Simulation summary

MVS gives PtPdNi2Si2 [P4mm] a DOS within ~0.2 eV of EF of 0.131 states/eV per atom.

LAK gives Si4C3Ge [Pmm2] (at 3 GPa) a DOS within ~0.2 eV of EF of 0.092 states/eV per atom.

SevenNet-0 (machine-learned potential) gives TiTaCo2Ge2 [P4mm] (on the lattice of TiTaV2Ge2) a lowest optical phonon frequency at Γ (imaginary shown as negative) of 87.50 cm^-1.

r2SCAN predicts that CaMg5Se6 [C2/m] (-1% biaxial strain in the (100) plane) has a low-frequency dielectric constant of 16.

In the lab, Ba2SnO4 (I4/mmm) shows a volume of 16.17 Å³/atom (diffraction). SevenNet-l3i5 (machine-learned potential) gives barium orthostannate [Fddd] a volume per atom of 21 Å^3/atom.

HSE06 predicts that LiSr2AuO4 [P4/mmm] has a lowest optical phonon frequency at Γ (imaginary shown as negative) of 96.19 cm^-1.

CAM-B3LYP gives LiSr2NSe [P4/mmm] a calculated bandgap energy of 4.0 eV.

In experiments on CaBr2 (Pnnm), the volume is 32.74 Å³/atom (diffraction). r2SCAN predicts that rutile-type calcium bromide has a volume per atom of 34 Å^3/atom.

r²SCAN+D3(BJ) predicts that InGaTe3 [Cmc21] (+4.5% uniaxial strain along [100]) (remark: without LO-TO splitting) has an ω_max(Γ) of 232 cm^-1.

PET-OMat-S (machine-learned potential) predicts that Au5SiP [P4/mmm] has an enthalpy of formation of 0.2 eV atom⁻¹.

HSE06 predicts that MgPbZnSe3 [P3m1] (on the lattice of MgHgZnSe3) has a mean nearest-neighbor separation of 2.517 Å and an average distance from the Pb site to its 4 nearest neighbors of 2.838 Å.

LC-ωPBE gives CsRbHCl [R3m] a K0 of 11 GPa.

vdW-DF2 predicts that LaY3Sb2Se2 [Pm] has a volume per atom of 30 Å^3/atom.

PBEsol gives MoAgGa2 [P4/mmm] a K0 of 156 GPa.

r2SCAN gives Ba2SrPbSe4 [P2/m] (+0.75% biaxial strain in the (001) plane) (remark: without LO-TO splitting) an ω_max(Γ) of 142 cm^-1.

PET-OMat-S (machine-learned potential) gives BaCuGaSn2 [I4mm] a K0 of 48 GPa.